First-principles data

[PBEsol] CaTi2S4 (P2/m), Pb substituting for Ti (site 2 of 2), 12.5% Pb: a-axis lattice constant = 6.027 Å, unit-cell parameter b = 3.604 Å, lattice constant c = 6.743 Å, mean dopant-site bond length (CN = 6) = 2.761 Å, relative change in mean atomic volume = 3.677 %
[PBEsol] In3Ni2, (0001) film, with a thickness of about 10 Å: a-axis lattice constant = 4.349 Å, mean NN distance = 2.617 Å, distance between the outermost atomic planes = 8.945 Å
[PBEsol] CdF2 (I4/mmm), O substituting for F, under -1.2% of biaxial strain in the (001) plane, 6.25% O: a-axis lattice constant = 3.761 Å, mean dopant-site bond length (CN = 4) = 2.294 Å, relative change in mean atomic volume = 0.220 %
[PBE] ordered InP0.5As0.5 (No. 156): a-axis lattice constant = 4.286 Å, lattice constant c = 14.09 Å
[PBEsol] Nb4N5 (No. 87): a-axis lattice constant = 6.821 Å, lattice constant c = 4.262 Å, theoretical density = 7.397 g/cm^3, mean NN distance = 2.101 Å, average distance from N to its 4 nearest neighbors = 2.138 Å; vs experiment: a = 6.873, c = 4.298 Å (diffraction)
[r2SCAN] NbSrKPO6 (No. 216), tantalum incorporated on the niobium sublattice, on 1 of 4 sublattice sites: a-axis lattice constant = 7.582 Å, mean dopant-site bond length (CN = 6) = 2.018 Å, relative change in mean atomic volume = 0.151 %
[PBE] TiTaSi2 (No. 65): a-axis lattice constant = 3.571 Å, unit-cell parameter b = 4.560 Å, lattice constant c = 7.540 Å
[PBEsol] HfZrO4 (Pc): a-axis lattice constant = 5.048 Å, unit-cell parameter b = 5.026 Å, lattice constant c = 5.231 Å